PbSnS$_{2}$ (space group Amm2, orthorhombic) (+1% equibiaxial strain in (001)) was studied in RS-DDH, where its computed smallest direct gap equals 1.127 eV.

indium orthoniobate (InNbO$_{4}$) (space group C2/c, monoclinic) (in the BiNbO$_{4}$ lattice) was studied in r2SCAN meta-GGA, where its median energy of the optical transitions equals 6.815 eV.

ordered Sn$_{0.5}$Ge$_{2.5}$Pb (space group Pmm2, orthorhombic) was studied in DFT-LDA, where its density of states within about 0.2 eV of the Fermi level equals 0.132 states/eV per atom.

Within HSE06 hybrid DFT, Ru$_{2}$PtNiAl$_{4}$ (space group P4mm, tetragonal) is found to have an elastic constant C33 of 385.5 GPa, an elastic constant C44 of 104.8 GPa, a Poisson's ratio (Hill average) of 0.281, a longitudinal speed of sound in a polycrystal of 6.175 km/s, a transverse speed of sound in a polycrystal of 3.408 km/s and an elastic Debye temperature of 479.6 K.

Within DD-RSH-CAM, Ruddlesden–Popper K$_{2}$SrTa$_{2}$O$_{7}$ is found to have a computed band gap of 5.18 eV. When it is measured, the band gap is 3.8 eV (powder, diffuse reflectance).

HfZr$_{2}$Pt$_{4}$Ge$_{4}$ (space group Immm, orthorhombic) (under an applied pressure of 4 GPa) was studied in HSE06 hybrid DFT (remark: doubtful: the average over energy may be far from the value at the Fermi level itself, and can even change the other way), where its density of states within about 0.4 eV of the Fermi level equals 0.215 states/eV per atom.

Within rSCAN, TiGe (space group P-6m2) (on the lattice of SnGe) is found to have a computed band gap of 0.00 eV.

PPbF7 (space group P-1) was studied in r2SCAN+rVV10+SOC, where its energy of formation equals -2.78 eV per atom.

Within GGA-PBEsol, ordered RuAsTe$_{0.5}$Se$_{0.5}$ (space group P$\bar{1}$, triclinic) (under an applied pressure of 4 GPa) is found to have a volume of 18.1 Å³ per atom.

Within HSE06 hybrid DFT, Pd$_{5}$PbAs (space group P4/mmm, tetragonal) is found to have a density of states within about 0.2 eV of the Fermi level of 0.296 states/eV per atom.

SnTiO$_{3}$ (space group R$\bar{3}$c, rhombohedral) was studied in GGA-PBEsol, where its onset of strong absorption (10 per μm) equals 2.091 eV, its reflectance at 589 nm equals 35.72 %, its refractive index at 589 nm equals 3.904 and its extinction coefficient at 589 nm equals 0.495.

Within r2SCAN meta-GGA, TiMoSi$_{6}$C$_{8}$ (space group R3m, rhombohedral) (under an applied pressure of 20 GPa) is found to have a density of states within about 0.4 eV of the Fermi level of 0.128 states/eV per atom.